Calculated properties

1. dissociation of adsorbed CH3NH2 into CH3NH* and H* on Si-terminated Mo3Si(110): harmonic transition-state theory on rev-vdW-DF2 (remark: this method missed its lab check on barriers) base-10 logarithm of the forward reaction rate constant in s⁻¹ at 200 °C 1.3, base-10 logarithm of the forward reaction rate constant in s⁻¹ at 300 °C 3.4, base-10 logarithm of the forward reaction rate constant in s⁻¹ at 400 °C 4.9, log10 of the reverse reaction rate per site in s⁻¹ at unit coverages and 300 °C 3.8, log10 of the reactive sticking probability at 300 °C -3.1
2. amorphous silicon oxycarbide with 9% C and no H (modelled as Si42C10O64), reaction Si-C + HF → Si-F + H-C of one molecule with one Si-C bond, lowest found in a search over such bonds: PBE0-D3(BJ) on r2SCAN+rVV10 geometries (remark: barely checked against measurements; the glass is a bond-switching model; probably about 0.2 eV too low, to judge by coupled cluster on molecules) TS energy (relative to the isolated molecule and bare glass) 0.90 eV
3. amorphous InGaZnO4 with 6.9 OH groups per square nanometer, reaction O-H* + ZnEt2 → O-ZnEt* + C2H6 (first ligand exchange), 1.16 nm² cell: RPBE//r2SCAN+rVV10 (remark: not checked against measurements; one patch of a glass that a learned potential made) E_ads of the unreacted molecule (negative = bound) 0.47 eV, overall reaction energy, from separated reactants to separated products -0.87 eV, best-site reaction energy including product desorption, from separated reactants to separated products (best of the sites found) -1.17 eV, ΔE_rxn from the separated reactants to the adsorbed products, prior to desorption -0.62 eV, E_des of the gaseous product -0.25 eV
4. reaction Ru(C2H5)Cp(CO)2* → Ru(CH3CH)Cp(CO)2* + H* on Ru(10-15): r2SCAN+rVV10//rev-vdW-DF2 (remark: the same calculation in rev-vdW-DF2 missed its lab check) activation energy (Ea) relative to the adsorbed reactant state 0.71 eV, Ea,app (from the gas-phase reactant) -3.30 eV
5. the gas-phase reaction SiHCl3 + H2O → SiCl3(OH) + H2: transition-state theory on ωB97M-V//PBE0-D3(BJ) (remark: not checked against measurements; the barrier from the reactants' complex may be much higher) decadic logarithm of the rate per molecule (s⁻¹) at T = 200 °C with 100 Pa of the co-reactant -12.9, decadic logarithm of the rate per molecule (s⁻¹) at T = 300 °C with 100 Pa of the co-reactant -10.2, decadic logarithm of the rate per molecule (s⁻¹) at T = 400 °C with 100 Pa of the co-reactant -8.2
6. acetic acid adsorbed on Si(111), with one H on each top Si atom, coverage 0.87 per nm², intact: HSE06-D3//r2SCAN+rVV10 (remark: not checked against measurements; at best metastable, as a reacted form is lower in r2SCAN+rVV10) adsorption energy E_ads (negative = exothermic) -0.25 eV
7. MgAg2Cd (space group Fm-3m): r2SCAN meta-GGA unit cell dimension a 6.6408 Å; vs lab value: a = 6.639 Å (diffraction)
8. W in place of one Zr atom 4.6 Å below the Si-terminated ZrSi2(021) surface, axes c < a < b: rev-vdW-DF2 (remark: this method missed its lab check on pure metals) E_f(W_Zr) with respect to solid W and Zr 2.39 eV